First-principles data

rhombohedral Ag₄AuCuSn₆ (R3̄, rhombohedral) by r2SCAN => cell volume per atom 22.3 Å^3/atom
monoclinic ordered Al₀.₇₅Ga₀.₂₅P (Pm, monoclinic) by r2SCAN => cell volume per atom 20.5 Å^3/atom
orthorhombic ZrTi₃S₅O₃ (Amm2, orthorhombic) by PBE+U => cell volume per atom 18.1 Å^3/atom
2H β-gallium selenide by PBE+D3(BJ) => cell volume per atom 24.6 Å^3/atom [experiment: volume = 24.13 Å³/atom (diffraction)]
tetragonal CsPbBr₂Cl (P4/mmm, tetragonal) by PBEsol => cell volume per atom 38.9 Å^3/atom
rhombohedral Lu₂InSbO₆ (R3, rhombohedral) by PBEsol => cell volume per atom 13.7 Å^3/atom
SnGeSe2 (Pmc21) by rev-vdW-DF2 => cell volume per atom 25.4 Å^3/atom
Ga2TeSe (R3m) by PET-OMat-S+D3(BJ) (machine-learned potential) => cell volume per atom 27.1 Å^3/atom
monoclinic Mg₃ZnCd₂O₆ (Pm, monoclinic) by PBEsol => cell volume per atom 13.2 Å^3/atom
cubic ordered HgSe₀.₂₅S₀.₇₅ (P4̄3m, cubic) by revPBE => cell volume per atom 28.9 Å^3/atom
hexagonal Cd₃Se₂Te (P6₃mc, hexagonal) by PET-MAD-S 1.6 (machine-learned potential) => cell volume per atom 30.9 Å^3/atom
trigonal Mg₄Sn₃SiN₈ (P3m1, trigonal) by PBE => cell volume per atom 13.5 Å^3/atom
monoclinic GaAl₂B₃As₆ (Cm, monoclinic) by PET-OMat-S (machine-learned potential) => cell volume per atom 18.4 Å^3/atom
rhombohedral CoAl (cobalt aluminide) (R3̄m, rhombohedral) by SevenNet-0 (machine-learned potential) => cell volume per atom 12.8 Å^3/atom
hexagonal Ag2O (P-3m1) by PBEsol => cell volume per atom 13.7 Å^3/atom [experiment: Ag2O (Pn-3m): volume = 17.98 Å³/atom (diffraction)]
rhombohedral GaAlO₃ (R32, rhombohedral) by vdW-DF-cx => cell volume per atom 9.3 Å^3/atom
stishovite (SiO2) (P42/mnm) by r2SCAN+rVV10 => cell volume per atom 7.8 Å^3/atom [experiment: volume = 7.79 Å³/atom (diffraction)]
monoclinic Cd₃Mg₅S₅Se₃ (Cm, monoclinic) by PET-MAD-S 1.6 (machine-learned potential) => cell volume per atom 24.9 Å^3/atom
zinc-blende gallium nitride (F4̄3m, cubic) by r2SCAN => cell volume per atom 11.4 Å^3/atom [experiment: GaN (P63mc): volume = 11.52 Å³/atom (diffraction)]
monoclinic Li₄AsVO₆ (C2, monoclinic) by PET-OMat-S (machine-learned potential) => cell volume per atom 9.0 Å^3/atom
orthorhombic ordered In₀.₅Al₀.₅N (Pmn2₁, orthorhombic) by PET-OMAD-S (machine-learned potential) => cell volume per atom 12.7 Å^3/atom
Zn2SeTe (P3m1) by Stillinger-Weber (force field) => cell volume per atom 25.6 Å^3/atom
In2BAlSb4 (Pm) by PBEsol => cell volume per atom 29.0 Å^3/atom
L12 lanthanum tristannide (Pm3̄m, cubic) by SevenNet-l3i5 (machine-learned potential) => cell volume per atom 27.9 Å^3/atom [experiment: volume = 27.17 Å³/atom (diffraction)]